First-principles data

| formula | space group | system | functional | remark | magnetic moment per atom [μ_B/atom] | experimental value |
|---|---|---|---|---|---|---|
| Heusler MnPd₂Ge | - | -1.5% biaxial strain in the (001) plane | DFT-PBEsol | - | 1.01 | unstrained MnPd2Ge (L21, Fm-3m): saturation moment per atom 0.8 μB (spontaneous magnetisation at 4.2 or 5 K) |
| NaNiAs₃O₉ | P6̄c2, hexagonal | - | DFT-r2SCAN | - | 0.00 | - |
| Mn-Fe-Pt compound MnFePt₆ | P4/mmm, tetragonal | - | AM05 | - | 1.09 | - |
| vanadium selenide (VSe₂) | - | atomically thin sheet | HSEsol | - | 0.33 | - |
| Hf-Mn-Ni compound Hf₉Mn₈Ni₃ | I4/m, tetragonal | - | DFT-PBE | - | 0.35 | - |
| β-MnO₂ | - | +2.25% uniaxial strain along [110] | DFT-PBEsol | - | 0.01 | - |
| Ti₂CrCN₂ | P3̄m1, trigonal | -2.25% biaxial strain in the (11-20) plane | DFT-PBEsol | - | 0.36 | - |
| Mn-Fe-Sn compound Mn₅FeSn₂ | Amm2, orthorhombic | -2% uniaxial strain along [010] | DFT-PBEsol | - | 1.21 | - |
| FeO | Fm-3m | +0.5% biaxial strain in the (001) plane | PW91 | - | 2.00 | - |
| cadmium manganese telluride (CdMn₃Te₄) | P3̄m1, trigonal | +2% uniaxial strain along [11-20] | DFT-PBE | not the ground state | 1.60 | - |
| Nd-Au-Sn compound NdAuSn | P6₃mc, hexagonal | - | DFT-PBEsol | - | 1.08 | - |
| tin iron niobium oxide (Sn₂FeNbO₆) | Pmm2, orthorhombic | +1.6% uniaxial strain along [010] | rev-vdW-DF2 | - | 0.50 | - |
| Cr-V-Bi compound CrVBi₂ | P3̄m1, trigonal | +1.6% biaxial strain in the (0001) plane | WC | - | 1.23 | - |
| Mn-Ni-Co-Pd compound MnNiCoPd | P4mm, tetragonal | - | DFT-r2SCAN | - | 1.72 | - |
| hafnium titanium vanadium sulfide (HfTi₂VS₈) | Pmmm, orthorhombic | +2% biaxial strain in the (100) plane | DFT-r2SCAN | - | 0.08 | - |
| Fe-Co-Pd-Cu compound FeCoPdCu | Pmmm, orthorhombic | +3% biaxial strain in the (001) plane, other dimensions held | DFT-PBEsol | - | 1.25 | - |
| titanium vanadium oxide (TiVO₄) | Cm, monoclinic | +1% uniaxial strain along [010] | DFT-PBE | - | 0.17 | - |
| β-FeB | Pnma, orthorhombic | -2.25% biaxial strain in the (001) plane | revTPSS | - | 0.61 | unstrained FeB (FeB type, Pnma): saturation moment per atom 0.56 μB (bulk magnetic measurements) |
| MnFe4 | I4/mmm | +2% biaxial strain in the (001) plane, other dimensions held | SCAN | - | 2.84 | - |
| MnFePt2 | I-4m2 | - | RPBE | not the ground state | 1.84 | - |
| lead hafnium ruthenium oxide (Pb₂HfRuO₆) | I4/m, tetragonal | +2.4% biaxial strain in the (110) plane, other dimensions held | DFT-PBE | - | 0.20 | - |
| Mn-Co compound MnCo₃ | R3̄m, rhombohedral | -1% biaxial strain in the (0001) plane | DFT-PBE | - | 1.98 | unstrained Co0.75Mn0.25 (alloy, Fm-3m): saturation moment per atom 0.5 μB (magnetisation) |
| indium chromium oxide (InCrO₃) | R3c, rhombohedral | -2% biaxial strain in the (11-20) plane | DFT-PBE | - | 0.60 | - |
| Pd3Fe | P4/mmm | - | DFT-PBEsol | not the ground state | 0.00 | Pd3Fe (Cu3Au type, Pm-3m): saturation moment per atom 1.09 μB (0 K, ordered state) |
| iron cobalt nickel boride (FeCoNi₂B₂) | Fmm2, orthorhombic | -1.2% uniaxial strain along [010] | RPBE | - | 0.50 | - |
| copper iron antimonide (Cu₃FeSb₂) | P4mm, tetragonal | - | DFT-r2SCAN | - | 0.50 | - |
| CoZn2WO6 | R3 | - | PBE+U | - | 0.00 | - |
| lanthanum cobalt boride (La₃Co₁₃B₂) | P6/mmm, hexagonal | - | DFT-PBE | - | 0.72 | - |
| monoclinic MnSb₂S₄ | - | +1.5% biaxial strain in the (001) plane | r2SCAN+rVV10 | - | 0.71 | - |
| Li2CdVF7 | Imma | - | PBE+U | - | 0.18 | - |
| chromium molybdenum nitride (CrMoN₂) | R3̄m, rhombohedral | on the lattice of CrNbN2 | DFT-PBEsol | - | 0.56 | - |
| Fe₃Rh₃AsP₂ | Pm, monoclinic | +0.75% uniaxial strain along [010] | DFT-PBE | - | 0.69 | - |